Computed values

GaS (gallium(II) sulfide) in R-3m, under +2.25% shear between [11-20] and [0001] by PBEsol+D3(BJ) (remark: without LO-TO splitting) => highest Γ-point phonon frequency 378 1/cm; vs lab value: GaS (3R rhombohedral R-3m): highest zone-centre phonon = 362 cm⁻¹ (film, Raman)
BaCrNiAs2 in I-4m2, (100) plane strained biaxially by +3.6%, remaining dimensions unchanged by PET-OMat-S (machine-learned potential) => min. optical phonon freq. at Γ (imag. as negative) 64.52 1/cm
ScNi4Pb in Cmmm by GGA-PBEsol => Debye temperature Θ_D from the average sound velocity 340.0 K
Nb2Tl in I4/mmm by r²SCAN => mean density of states in a window of roughly ±0.2 eV centred on E_F 0.704 states/eV per atom, mean Fermi velocity ⟨v_F⟩ 3.877 10⁵ m/s
ordered Ga0.4Al0.6As in C2 by GGA-PBEsol => Hill-averaged shear modulus G_H 40.76 GPa, VRH Young's modulus 102.7 GPa, polycrystalline Poisson's ratio ν (Hill average) 0.260, Vickers hardness predicted by an empirical model 6.155 GPa, longitudinal sound velocity v_l (polycrystalline) 5.390 km/s
Mg2Cd2HgTe5 in R3m by PET-OMat-S (machine-learned potential) => formation energy from the elements -0.57 eV/atom
Cd2HgBe2S5 in R3m by HISS => calculated minimum direct energy gap 2.488 eV, reciprocal of the direction-averaged inverse hole effective mass 0.647 m_e
SbGa3N3As in P3m1 by r²SCAN => density ρ 5.698 g/cm³, ⟨d_NN⟩ 2.015 Å, cell parameter a 3.305 Å, cell parameter along the c axis 13.80 Å, Sb-site bond length averaged over the 4 nearest neighbours 2.518 Å
indium vanadate-III by GGA-PBEsol (remark: without LO-TO splitting) => highest Γ-point phonon frequency 929 1/cm; vs lab value: highest zone-centre phonon = 918 cm⁻¹ (Raman)
RbMgAgTe2 in I-4m2 by HSE06 => calculated band-gap energy 2.33 eV
CrC (chromium monocarbide) in Fm-3m, +1.6% biaxial strain parallel to (110) by HSE06 => min. optical phonon freq. at Γ (imag. as negative) 303.3 1/cm
InGa2AlAs4 in Pmm2 by GGA-PBEsol => calculated minimum direct energy gap 0.424 eV
Ta2WIr in Fm-3m by HSE06 (remark: without LO-TO splitting) => highest Γ-point phonon frequency 195 1/cm
Zr2Al in I4/mcm by r2SCAN+rVV10 => mean density of states in a window of roughly ±0.2 eV centred on E_F 1.031 states/eV per atom
BaAl2O4 (barium aluminate) in Ama2, +1% biaxial strain parallel to (001) by HSE06+BSE => RI at 589 nm (incl. excitons) 1.793; vs lab value: unstrained BaAl2O4 (P63): refractive index = 1.683 (at 589 nm)
V4Mo in R-3m, pressurized to 12 GPa by HSE06 (remark: doubtful: the k-mesh, or the interpolation on it, may be too coarse) => min. optical phonon freq. at Γ (imag. as negative) 212.0 1/cm
MgZn5S4Te2 in Cm by r²SCAN => average electron effective mass 0.19 m_e
Br2ICl in C2/m, -1.5% biaxial strain parallel to (001) by TPSSh => calculated minimum direct energy gap 2.097 eV
GaAl2P2Sb in I-4m2 by GGA-PBEsol => average electron effective mass 0.36 m_e
ScGe2TaO6 in Amm2 by GGA-PBEsol (remark: without LO-TO splitting) => highest Γ-point phonon frequency 749 1/cm
In4NAs3 in P3m1, pressurized to 6 GPa by r2SCAN+SOC => calculated band-gap energy 0.00 eV
GaBNP in P3m1, pressurized to 2 GPa by HSE06 => calculated band-gap energy 1.49 eV
YLuZrP3 in Cmcm by PET-OMat-S (machine-learned potential) => Hill-averaged shear modulus G_H 64.82 GPa, VRH Young's modulus 159.3 GPa, maximum zone-centre vibrational frequency of the computational cell 322.7 1/cm, energy of mixing ΔE_mix (reference states: Y2ZrP3 and Lu2ZrP3, both in space group I4/mmm) 3.284 meV atom⁻¹, polycrystalline Poisson's ratio ν (Hill average) 0.229, longitudinal sound velocity v_l (polycrystalline) 5.535 km/s
Sr2CuInO3Se in P4/nmm by MACE-MPA-0 (machine-learned potential) => volume per atom 17.4 Å³/atom